1. calcium vanadium oxide (CaV2O5) (space group Pmmn): PBEsol net magnetic moment μ 0.00 μ_B/atom
2. Cd3MgS2Se2 (space group R3m): DSH computed minimum vertical band gap 1.594 eV
3. PbZrCaSrO6 (space group R3), -0.8% uniaxial strain along [1-100]: PBEsol (remark: without LO-TO splitting) maximum zone-center phonon frequency (no LO-TO splitting) 694 cm^-1
4. Rh2In3 (space group P-3m1): PET-OMat-S (machine-learned potential) V/N 19.7 Å3/atom
5. scandium vanadium oxide (ScVO4) (space group Cmcm), on the lattice of AlVO4: r2SCAN0 computed minimum vertical band gap 5.529 eV; vs expt.: unstrained ScVO4 (I41/amd): optical gap = 3.49 eV (77 K, lowest band of the luminescence excitation spectrum)
6. zinc aluminum tin nitride (ZnAl2SnN4) (space group I-4): r2SCAN+D3(BJ) softest optical mode frequency at q = 0 (negative if unstable) 174.2 cm^-1, ε_∞ (isotropic average) 5.254, direction-averaged n(0) 2.292, extraordinary minus ordinary refractive index -0.016
7. CsBaSrO6I (space group R3): PBEsol static k value 12.3
8. ZnBaOPo (space group P6_3mc): HSE06 computed bandgap energy 1.83 eV
9. cesium indium sulfide (CsInS2) (space group I-4m2): PBEsol elastic tensor component C33 55.84 GPa, elastic tensor component C44 20.59 GPa, Hill-averaged Poisson ratio 0.269, speed of sound (longitudinal, polycrystalline) 3.626 km/s, S-wave velocity of the polycrystalline material 2.038 km/s, elastic-constant Debye temperature T_D 221.0 K
10. CdLi2SiSe2STe (space group Cm), +1.6% biaxial strain in the (001) plane: PBEsol (remark: without LO-TO splitting) maximum zone-center phonon frequency (no LO-TO splitting) 481 cm^-1
11. intermetallic Fe5Co (space group Cmmm): PET-OMat-S (machine-learned potential) E_f -0.02 eV/atom
12. NiPtGeSi (space group Pmm2): HSEsol V/N 13.4 Å3/atom
13. Ru3As2P10 (space group P1): PBEsol (remark: doubtful) ε_∞ (isotropic average) 18.32, direction-averaged n(0) 4.280
14. Na2CuNbS4 (space group I-42m): HSEsol computed minimum vertical band gap 2.544 eV, directionally averaged hole effective mass (harmonic mean) 1.443 m_e, elastic tensor component C11 49.13 GPa, elastic tensor component C12 33.27 GPa, elastic tensor component C13 32.04 GPa, elastic tensor component C33 64.20 GPa
15. Dy2CuAu (space group Fm-3m): r2SCAN E_f -0.35 eV/atom
16. radium barium strontium selenide (Ra2Ba3SrSe6) (space group Cm): HSE06 highest phonon frequency at q = 0 for the cell used in the calculation 159.4 cm^-1, energy relative to the composition-weighted average of RaSr2Se3 and RaBa2Se3 in their P-3m1 forms 5.195 meV/atom
17. NbMoN (space group Pmn21): BEEF-vdW DOS within ~0.2 eV of E_F 0.705 states/eV per atom
18. zirconium titanium tantalum nitride (ZrTi2TaN4) (space group R3m): r2SCAN crystal density 8.457 g/cm³, mean nearest-neighbour distance 2.164 Å, lattice parameter along the a axis 3.082 Å, c lattice constant 30.36 Å, ⟨d⟩ from the Ta site to its 6 NNs 2.183 Å
19. B3P2N (space group P3m1): evGW@r2SCAN computed minimum vertical band gap 2.387 eV
20. In3Al3Sb2As4 (space group P3m1): MS0 V/N 27.9 Å3/atom
21. alpha-PbO, +1.5% uniaxial strain along [001]: r2SCAN+rVV10 (remark: doubtful: the pseudopotential, basis or grid may have caused an error) ΔE vs. the undeformed cell 0.051 meV/atom, uniaxial stress σ (positive in tension) 0.276 GPa
22. hafnium titanium gallium boride (HfTi2GaB) (space group P4/mmm): PBEsol elastic tensor component C33 337.7 GPa, elastic tensor component C44 72.23 GPa, Hill-averaged Poisson ratio 0.211, speed of sound (longitudinal, polycrystalline) 6.016 km/s, S-wave velocity of the polycrystalline material 3.642 km/s, elastic-constant Debye temperature T_D 475.9 K
23. MoV4 (space group P-1): SG4 computed bandgap energy 0.00 eV
24. Ga4InAs3Sb2 (space group R3m): r2SCAN V/N 26.3 Å3/atom
25. intermetallic HfZr2Ni (space group P4/mmm), on the lattice of HfZr2Pd: HSE06 DOS within ~0.2 eV of E_F 0.889 states/eV per atom, average Fermi velocity 3.044 10⁵ m/s
26. polar orthorhombic ZrO2, +0.5% biaxial strain in the (010) plane: PBEsol ΔE vs. the undeformed cell 0.660 meV/atom, average in-plane stress (σ_xx + σ_yy)/2 (tensile > 0) 1.861 GPa
27. Mo5Ru (space group P4/mmm): HSE06 DOS within ~0.2 eV of E_F 0.753 states/eV per atom
28. intermetallic Mo3Ni2 (space group C2/m): r2SCAN (remark: without LO-TO splitting) maximum zone-center phonon frequency (no LO-TO splitting) 273 cm^-1
29. intermetallic La3FeNiAu2 (space group Cm): rev-vdW-DF2 (remark: not the ground state; doubtful: it includes the strain energy of another functional's geometry) E_f -0.50 eV/atom
30. intermetallic Ta4W (space group R-3m), -4.5% uniaxial strain along [11-20], other dimensions held: AM05 DOS within ~0.2 eV of E_F 1.018 states/eV per atom
31. Cd5STe4 (space group I-4): r2SCAN (remark: doubtful) ε_∞ (isotropic average) 7.212, direction-averaged n(0) 2.686
32. intermetallic Ti3Ru2In3 (space group P-62m): PET-MAD-S 1.6 (machine-learned potential) elastic tensor component C44 50.11 GPa, Hill-averaged Poisson ratio 0.302, speed of sound (longitudinal, polycrystalline) 4.977 km/s, S-wave velocity of the polycrystalline material 2.649 km/s, elastic-constant Debye temperature T_D 338.8 K